First-principles data

palladium(IV) fluoride [Fdd2], (001) in-plane biaxial strain of +2.4% by DFT-r2SCAN => mean atomic volume 12.7 Å3/atom; vs measured: unstrained PdF4 (Fdd2): volume = 12.57 Å³/atom (diffraction)
Y2RuZn [P4/mmm] by OFR2 (remark: doubtful) => Fermi velocity averaged over the Fermi surface 4.660 10⁵ m/s
Mg3Zn4Te7 [R3m] by PET-OMat-S (machine-learned potential) => mean atomic volume 31.6 Å3/atom
Ta3In [P4/mmm] by HISS+SOC => calculated electronic band gap 0.00 eV
Zr2VW [R-3m] by v2-sregTM => density of states within about 0.4 eV of the Fermi energy 1.296 states/eV per atom, maximum local spin moment 1.923 Bohr magnetons
HfMoSe2Te2 [P-6m2] by rVV10+SOC => density of states within about 0.2 eV of the Fermi energy 0.429 states/eV per atom
Y2NS [P63/mmc] by PET-OMat-S (machine-learned potential) (remark: without LO-TO splitting) => highest phonon wavenumber at q = 0 (without LO–TO splitting) 376 cm^-1
Ti2BTe [R-3m], at the lattice parameters of Hf2BTe by DFT-PBEsol => density of states within about 0.2 eV of the Fermi energy 0.769 states/eV per atom, Fermi velocity averaged over the Fermi surface 2.867 10⁵ m/s, Drude plasma energy ħω_p averaged over directions 3.376 eV, ωp (basal plane) 3.967 eV, free-carrier plasma energy in the c direction 1.647 eV, product of resistivity and electron mean free path, averaged over directions 14.02 10⁻¹⁶ Ω m²
WC-type molybdenum monophosphide by DFT-r2SCAN => density of states within about 0.2 eV of the Fermi energy 0.376 states/eV per atom, Fermi velocity averaged over the Fermi surface 6.365 10⁵ m/s
MgNaAgSnS4 [I-4], uniaxial strain ε = +1.6% along [001] by GLLB-SC => calculated minimum direct energy gap 3.142 eV
LaCuSi [P6_3/mmc], uniaxial strain ε = -3% along [11-20] by PET-OMat-S (machine-learned potential) => mean atomic volume 21.2 Å3/atom; vs measured: unstrained LaCuSi (P63/mmc): volume = 21.41 Å³/atom (diffraction)
MoFe2ScN [P4/mmm] by SevenNet-l3i5 (machine-learned potential) (remark: not the ground state) => formation energy -0.17 eV/atom
Hf3Zn2Sn [P4/mmm] by LAK => mean atomic volume 19.8 Å3/atom
iron monoboride [Cmcm], under +2.25% shear between [100] and [001] by DFT-PBEsol => density of states within about 0.2 eV of the Fermi energy 0.804 states/eV per atom, Fermi velocity averaged over the Fermi surface 2.487 10⁵ m/s, spin polarisation near the Fermi level -55.85 %, maximum local spin moment 1.167 Bohr magnetons, elastic strain energy 2.764 meV/atom, shearing stress (τ) 5.091 GPa; vs measured: unstrained FeB (Pnma): ordered moment = 1.1 μB (for Fe, 4 K, magnetisation)
3R-MoSSe [R3m], (0001) in-plane biaxial strain of +1.5% by PBEsol on HSE06 bands + spin-orbit coupling => electron mobility μe normal to the strain plane at room temperature 0.217 cm2/V·s, hole mobility at room temperature averaged over x, y and z 244.3 cm2/V·s, 300 K average hole mobility in the plane of the applied strain 314.4 cm2/V·s, hole mobility μh normal to the plane of strain at room temperature 104.0 cm2/V·s
Ba2Ca2P2O [I4/mmm] by DFT-PBEsol => calculated electronic band gap 0.38 eV